Simulation summary

Task: estimate the HSE06 result for Sr2MnZnO2S2 (Cm).
Answer: calculated widest gap in the density of states around E_F 3.180 eV, calculated occupied-unoccupied gap 3.180 eV and maximum spin magnetic moment on a single atom 4.384 μ_B

Q: What does PBEsol give for a Ru-on-Ge substitution in alpha-PbO2-type GeO2 (1 in 8) (remark: doubtful)?
A: The calculated widest gap in the density of states around E_F is 0.549 eV.
Measurements on undoped GeO2 (rutile, P42/mnm) find an optical gap of 5.35 eV (direct-allowed transition).

Q: What does PBEsol give for neutral antisite Ge on the Si sublattice in SnGe2Si3N8 (R-3m) (28-atom cell)?
A: The calculated widest gap in the density of states around E_F is 1.889 eV and the calculated occupied-unoccupied gap is 1.889 eV.

Q: What does HSE06 give for a Te-on-Ag substitution in AgBC4N4 (P-43m) (1 in 4)?
A: The calculated widest gap in the density of states around E_F is 2.064 eV, the calculated occupied-unoccupied gap is 1.788 eV, the cell spin magnetic moment is 1 μ_B and the maximum spin magnetic moment on a single atom is 0.305 μ_B.

Q: What does PBEsol give for a Na-on-Sn substitution in Sn2TiO4 (P42/mbc) (1 in 8)?
A: The calculated widest gap in the density of states around E_F is 0.875 eV and the calculated occupied-unoccupied gap is 0.000 eV.
Experimentally, Sn2TiO4 (P42/mbc) has an optical gap of 1.5 eV (roughly, the onset of the photovoltage, at an unstated temperature, by surface photovoltage spectroscopy, on a powder).

Task: estimate the DD-PBE0 result for Ge5Si3 (Amm2).
Answer: calculated widest gap in the density of states around E_F 0.553 eV and calculated occupied-unoccupied gap 0.553 eV

Q: What does HISS give for SrBi2O4 (C2/m)?
A: The calculated widest gap in the density of states around E_F is 4.231 eV and the calculated occupied-unoccupied gap is 4.231 eV.

Q: What does PBEsol0 give for a neutral Cd vacancy (site 2 of 2) in Cd2HgS3 (P63mc) (36-atom cell) (remark: doubtful: a hybrid seldom loses a moment, so this one has probably kept a false state from its start)?
A: The calculated widest gap in the density of states around E_F is 1.093 eV, the calculated occupied-unoccupied gap is 0.000 eV, the cell spin magnetic moment is 0.000 μ_B and the maximum spin magnetic moment on a single atom is 0.097 μ_B.

Q: What does r2SCAN give for ScGa3Al3N7 (R3m)?
A: The calculated widest gap in the density of states around E_F is 1.801 eV and the calculated occupied-unoccupied gap is 1.801 eV.

Task: estimate the PBEsol result for a Ti-on-Sc substitution in a sheet of ScI3 (1 in 8) (remark: doubtful).
Answer: calculated widest gap in the density of states around E_F 1.330 eV

Q: What does DD-RSH-CAM give for a neutral Zn vacancy in ZnGa2O4 (Imma) (28-atom cell)?
A: The calculated widest gap in the density of states around E_F is 1.743 eV, the calculated occupied-unoccupied gap is 1.119 eV, the cell spin magnetic moment is 2 μ_B and the maximum spin magnetic moment on a single atom is 0.490 μ_B.

Q: What does DD-r2SCANH give for GeSe2 (I-42d)?
A: The calculated widest gap in the density of states around E_F is 2.875 eV and the calculated occupied-unoccupied gap is 2.875 eV.
Measurements on GeSe2 (amorphous) find an optical gap of 2.2 eV (optical absorption).

Task: estimate the N12-SX result for a Ge-on-P substitution (site 1 of 2) in MgSb2P2O10 (P1) (1 in 6).
Answer: calculated widest gap in the density of states around E_F 1.605 eV, calculated occupied-unoccupied gap 1.152 eV, cell spin magnetic moment 1 μ_B and maximum spin magnetic moment on a single atom 0.418 μ_B

Task: estimate the GAM result for monoclinic wolframite-type CuWO4 (P2/c) (remark: not the ground state).
Answer: calculated widest gap in the density of states around E_F 1.663 eV and calculated occupied-unoccupied gap 0.000 eV
In the lab, CuWO4 (triclinic, wolframite-related, P-1) shows a band gap of 2.3 eV (300 K, optical absorption).

Q: What does PBEsol give for Ag2MnF5 (C2/c) (remark: doubtful: it relaxed to a cell whose proportions differ from the given one's by over 8%)?
A: The calculated widest gap in the density of states around E_F is 0.764 eV and the calculated occupied-unoccupied gap is 0.764 eV.

Task: estimate the HSE06 result for a neutral Cu interstitial in NaSr3RuO6 (R-3c) (44-atom cell) (remark: not the ground state).
Answer: calculated widest gap in the density of states around E_F 0.724 eV, calculated occupied-unoccupied gap 0.331 eV, cell spin magnetic moment 11 μ_B and maximum spin magnetic moment on a single atom 1.837 μ_B

Q: What does GFN1-xTB (tight binding) give for ZrS3 (P21/m) (remark: doubtful: it relaxed to a cell whose proportions differ from the given one's by over 8%)?
A: The calculated widest gap in the density of states around E_F is 1.078 eV and the calculated occupied-unoccupied gap is 1.078 eV.
Experimentally, ZrS3 (P21/m) has an optical gap of 2.08 eV (ZrSe3 type, single crystal, indirect exciton gap, E perpendicular to b, optical absorption).

Q: What does r2SCAN+D3(BJ) give for a neutral Li vacancy in LiLa2MoO6 (P21/c) (40-atom cell)?
A: The calculated widest gap in the density of states around E_F is 2.316 eV and the calculated occupied-unoccupied gap is 0.285 eV.

Task: estimate the r2SCAN result for a Ge-on-Ga substitution (site 6 of 7) in Ga7AlP2As6 (R3m) (1 in 21).
Answer: calculated widest gap in the density of states around E_F 0.890 eV and calculated occupied-unoccupied gap 0.000 eV

Task: estimate the PBEsol0 result for a Fe-on-Ta substitution in Ca2Ta2O7 (Fd-3m) (1 in 8) (remark: doubtful).
Answer: calculated widest gap in the density of states around E_F 1.236 eV

Q: What does HSE06 give for ferroelectric orthorhombic ZrO2?
A: The calculated widest gap in the density of states around E_F is 5.540 eV and the calculated occupied-unoccupied gap is 5.540 eV.
In the lab, ZrO2 (phase not stated) shows a band gap of 5.8 eV.

Q: What does PBEsol give for a Co-on-Cu substitution in Cu3TaS3Te (R3m) (1 in 12) (remark: doubtful)?
A: The calculated widest gap in the density of states around E_F is 0.768 eV.

Q: What does HSE06+D3(BJ) give for a P-on-Te substitution (site 1 of 3) in ordered MoSe1.25Te0.75 (P1) (1 in 6)?
A: The calculated widest gap in the density of states around E_F is 0.548 eV and the calculated occupied-unoccupied gap is 0.000 eV.

Task: estimate the DSH+SOC result for Pb7F12Br2 (P-6).
Answer: calculated widest gap in the density of states around E_F 5.792 eV and calculated occupied-unoccupied gap 5.792 eV

Task: estimate the DSH result for ZnO (F-43m).
Answer: calculated widest gap in the density of states around E_F 3.524 eV and calculated occupied-unoccupied gap 3.524 eV
Experiment gives it a band gap of 3.27 eV (zinc blende).

Q: What does HSE06 give for Ca2AgBiSe4 (P2/m)?
A: The calculated widest gap in the density of states around E_F is 1.635 eV and the calculated occupied-unoccupied gap is 1.635 eV.

Task: estimate the BEEF-vdW result for neutral antisite Si on the Ge sublattice (site 8 of 8) in Ge2Si (Pmm2) (48-atom cell).
Answer: calculated widest gap in the density of states around E_F 0.508 eV and calculated occupied-unoccupied gap 0.508 eV

Q: What does evGW0@r2SCAN give for an Ag-on-Al substitution in rhombohedral BiAlO3 (1 in 8) (remark: doubtful)?
A: The calculated widest gap in the density of states around E_F is 2.371 eV.

Task: estimate the optPBE-vdW result for Na2SrO2 (P-3m1).
Answer: calculated widest gap in the density of states around E_F 2.926 eV and calculated occupied-unoccupied gap 2.926 eV

Q: What does HSE06 give for neutral antisite Cd on the Hg sublattice (site 1 of 2) in CdHgZnSe3 (P1) (24-atom cell)?
A: The calculated widest gap in the density of states around E_F is 1.288 eV and the calculated occupied-unoccupied gap is 1.288 eV.

Q: What does AK13 give for a Cd-on-Ag substitution in AgCl (P42/mnm) (1 in 16)?
A: The calculated widest gap in the density of states around E_F is 2.935 eV and the calculated occupied-unoccupied gap is 0.000 eV.
In experiments on undoped AgCl (Fm-3m), the band gap is 3.25 eV.

Task: estimate the HSE12s result for an As-on-Se substitution in BiSeO (I4/mmm) (1 in 10).
Answer: calculated widest gap in the density of states around E_F 0.490 eV, calculated occupied-unoccupied gap 0.000 eV, cell spin magnetic moment 1 μ_B and maximum spin magnetic moment on a single atom 0.216 μ_B